First-principles data

We ran r2SCAN on a Hf_Nb center in N5Nb4 (I4/m) (1 in 16) and found that its unit cell dimension a is 6.906 Å, its unit-cell edge length c is 4.278 Å, its doped-site bond distance d_avg, averaged over the 6 nearest neighbours is 2.173 Å and its atomic volume change ΔΩ/Ω_0 is 0.731 %. When a Nb_Zr center (site 1 of 2) in O8SiTiZr2 (Cmm2) (1 in 8) is calculated with TM, the net spin magnetic moment per cell is 0.999 Bohr magnetons and the maximum atom-resolved spin moment is 0.550 Bohr magnetons. When a Ge_Hf^{×} center in GeHf2Nb (P4/mmm) (32-atom cell, from the pure elements) is calculated with optB88-vdW (remark: doubtful: it includes the strain energy of another functional's geometry), the formation energy E_f is 1.0 eV. When a Va_Cs^{×} center in CsLaTe2 (P6_3/mmc) (32-atom cell) is calculated with PBEsol, the calculated max. energy gap near E_F is 1.620 eV and the calculated E_gap (HOMO-LUMO) is 0.000 eV. We ran PBEsol on O4SeTe (C222_1) and found that its atomic volume is 14 Å^3/atom. As measured, O4SeTe (P1) has a volume of 15.14 Å³/atom (diffraction). We ran BEEF-vdW on Al6Au3Co(11-20) (P3m1) (6.3 Å film) (remark: doubtful: it includes the strain energy of another functional's geometry) and found that its surface formation energy is 1.1 J/m2. We ran HSE06 on a Mn_Cu center in chalcopyrite copper aluminum ditelluride (1 in 8) (remark: doubtful: it includes the strain energy of another functional's geometry) and found that its energy of substitution is 1.0 eV. We ran r2SCAN+SOC on BiTi2(100) (I4/mmm) (8.1 Å film) and found that its calculated band gap is 0.0 eV. When AlHfNbO6(100) (P4_2nm) (7.0 Å film) is calculated with HISS+SOC, the IP is 9.2 eV. We ran HSE06 on Cd2HfO6Sn (R3) and found that its calculated max. energy gap near E_F is 3.589 eV and its calculated E_gap (HOMO-LUMO) is 3.589 eV. When CoNi5V2 (I4/mmm) is calculated with SevenNet-l3i5 (machine-learned potential), the isotropic aggregate V_S is 2.871 km s⁻¹ and the Debye temperature from elastic constants is 430.5 K. We ran MACE-MPA-0 (machine-learned potential) on As4Ga6PSb (P1) and found that its polycrystalline longitudinal elastic wave velocity v_l is 3.987 km s⁻¹, its isotropic aggregate V_S is 2.116 km s⁻¹ and its Debye temperature from elastic constants is 243.5 K. We ran rVV10 on a Va_Se^{×} center (next to 3 Ti) in Mo3Se2Te6Ti (P3m1) (36-atom cell, from the pure elements) (remark: doubtful: a reported test of magnetic order or of stability may not show what is said of it) and found that its formation energy E_f is 1.1 eV. We ran HISS on a neutral Cu vacancy (site 3 of 5) in AgCu9 (Cmmm) (50-atom cell) and found that its electronic density of states near the Fermi level (within about 0.4 eV) is 0.187 states/eV per atom. We ran v2-sregTM on CaIr2Zr(110) (P4/mmm) (6.8 Å film) and found that its electronic density of states near the Fermi level (within about 0.2 eV) is 0.655 states/eV per atom. When GaInMgO4 (R3m) is calculated with r2SCAN, the unit cell dimension a is 3.343 Å and the unit-cell edge length c is 25.28 Å. When CFKMnO3 (P-6c2) is calculated with HSE06 (remark: not the ground state), the unit cell dimension a is 5.161 Å and the unit-cell edge length c is 8.482 Å. We ran PET-MAD-S 1.6+D3(BJ) (machine-learned potential) on a sheet of W2S3Se (P21/m) (2 layers) and found that its energy of cleavage is 0.5 J/m2. We ran r2SCAN on an In_i^{×} center in In4NiPd (Fmmm) (24-atom cell, from the pure elements) and found that its formation energy E_f is 1.5 eV. We ran HISS on NiPt2Si3Ti3(100) (Imm2) (8.1 Å film) and found that its calculated band gap is 0.3 eV. We ran HSE06 on cation-ordered orthorhombic zinc titanium nitride(010) (13.0 Å film) and found that its nearest-neighbor distance averaged over all atoms is 1.913 Å, its z_max − z_min of the slab's atomic positions is 11.44 Å and its shortest nearest-neighbor distance is 1.762 Å. When LiNaS4SbSc (P2/m) is calculated with LDA (VWN) (remark: doubtful: it includes the strain energy of another functional's geometry), the mixing enthalpy with respect to P2/m Na2ScSbS4 and P2/m Li2ScSbS4 is -1.130 meV atom⁻¹. When niobium triselenide (NbSe3) (P2_1/m) is calculated with r2SCAN+D3(BJ), the ρ is 6.454 g/cm3, the nearest-neighbor distance averaged over all atoms is 2.574 Å, the unit cell dimension a is 5.235 Å, the b-axis lattice constant is 3.477 Å, the unit-cell edge length c is 9.409 Å and the lattice angle β of the conventional cell is 97.69 degrees. As measured, NbSe3 (monoclinic, Pm) has a density of 6.406 g/cm³. When a Cd_Cu center in CuLa2LiO2S2 (P-4m2) (1 in 4) is calculated with SG4, the calculated max. energy gap near E_F is 1.511 eV and the calculated E_gap (HOMO-LUMO) is 0.000 eV.